First-principles data

HSE run on CuInMg₂S₄ (I4̄2m) finished: calculated smallest direct gap = 2.44 eV
HSE run on tetragonal FOY (P4/nmm) finished: calculated smallest direct gap = 6.89 eV; vs experiment: FOY (R-3m): band gap 7.2 eV (powder)
HSE run on Rb₂S₄Te (C2/m) finished: calculated smallest direct gap = 2.51 eV, calculated SOC-corrected band gap = 2.36 eV, crystal density = 3.31 g/cc, energy above the lowest-energy combination of other phases = 39 meV per atom
HSE run on Pb2B2O5 (P1) finished: calculated smallest direct gap = 3.98 eV, calculated SOC-corrected band gap = 3.71 eV, crystal density = 6.93 g/cc, energy above the lowest-energy combination of other phases = -7 meV per atom